InSb (indium antimonide), slab model of the (110) surface, about 8 Å thick, with P for the outermost Sb by hybrid DFT (HSE06) -> theoretical band gap 0.0 eV
CsPbInBrCl5 (P1, triclinic) by DD-PBE0 -> theoretical band gap 5.6 eV
Tl2HfSe3 (P21/m), sheet, 1 layer by HISS+SOC -> theoretical band gap 1.4 eV
Rh6Zn5B (Immm), (001) surface, 12.2 Å film by hybrid DFT (HSE06) -> theoretical band gap 0.0 eV
Cs2CuAuCl6 (I4/mmm) by LC-ωPBE -> theoretical band gap 6.1 eV
BaInAs (Pnma, orthorhombic), (001) slab, 9.5 Å film by DFT (LDA) -> theoretical band gap 0.0 eV
TaIr, (101) film, about 11 Å thick ({210} on the underlying cubic axes) by LDA+SOC -> theoretical band gap 0.0 eV
NaSrAs (F-43m), (110) surface, 12.6 Å film by rVV10 -> theoretical band gap 0.7 eV
BaGaAl (P4/nmm, tetragonal), (100) slab, 8.9 Å film by DFT (r2SCAN) -> theoretical band gap 0.0 eV
MoRh2Cu (I4/mmm), (100) surface, 5.8 Å film by DFT-PBEsol -> theoretical band gap 0.0 eV
Sc4RuAg3 (P4/mmm, tetragonal), (110) slab, 11.5 Å film by SOGGA -> theoretical band gap 0.0 eV
TiIrGe (P-6m2, hexagonal), (11-20) slab, 8.5 Å film by hybrid DFT (HSE06) -> theoretical band gap 0.0 eV [expt.: bulk TiIrGe (Pnma): band gap 0 eV (a metal, no gap)]
AgAl3 (P4/nmm), (110) surface, 6.1 Å film by optB86b-vdW -> theoretical band gap 0.0 eV
Ti4Mo3 (R-3m), (10-11) surface, 11.3 Å film by hybrid DFT (HSE06) -> theoretical band gap 0.0 eV
TiNiCu2 (P4/nmm, tetragonal), (100) slab, 9.2 Å film by hybrid DFT (HSE06) -> theoretical band gap 0.0 eV
HfPt4S4Se6 (Cm, monoclinic) by HSE06+D3(BJ) -> theoretical band gap 0.9 eV
AuSn (Pnma, orthorhombic), (001) slab, 8.3 Å film by hybrid DFT (HSE06) -> theoretical band gap 0.0 eV [expt.: bulk AuSn (B8_1, P63/mmc): band gap 0 eV (a metal, no gap)]
Na3Cu3P2Se8 (P1, triclinic) by TASK -> theoretical band gap 1.7 eV
YZr2Ga (Cmcm, orthorhombic), (110) slab, 8.3 Å film by DFT (LDA) -> theoretical band gap 0.0 eV
V2Ir3Zn (P4/mmm, tetragonal) by OFR2 -> theoretical band gap 0.0 eV
MnNi5, slab model of the (10-10) surface, about 7 Å thick ({11-20} on the underlying hexagonal axes), with Co for the outermost Ni by HISS -> theoretical band gap 0.0 eV
Ac4O4Br3Cl (I4mm, tetragonal) by hybrid DFT (HSE06) -> theoretical band gap 5.6 eV
Sc4AgZn (P4/mmm), (110) surface, 6.9 Å film by DFT (r2SCAN) -> theoretical band gap 0.0 eV
CaIrB (C2/m) by HISS -> theoretical band gap 0.0 eV
KLi2AsBr6 (R-3) by HSE03 -> theoretical band gap 3.8 eV
Pd2Co2Ni2Si2Ge (Pm) by DFT (r2SCAN) -> theoretical band gap 0.0 eV
CsCuCdSe2 (Cmme, orthorhombic) by GW (G0W0@PBEsol) -> theoretical band gap 2.7 eV
CsCdAs (P4/nmm, tetragonal), (100) slab, 9.2 Å film by HISS -> theoretical band gap 1.1 eV
CsVS2 (C2/c, monoclinic), (001) slab, 10.3 Å film by r2SCAN+SOC -> theoretical band gap 0.7 eV
MgCd2S2Te (P3m1, trigonal) by HISS+SOC -> theoretical band gap 1.0 eV
Ni2Co4PdPt (Pm, monoclinic) by hybrid DFT (HSE06) -> theoretical band gap 0.0 eV
NiAuIn2 (P-3m1, trigonal), (11-20) slab, 4.2 Å film by hybrid DFT (HSE06) -> theoretical band gap 0.0 eV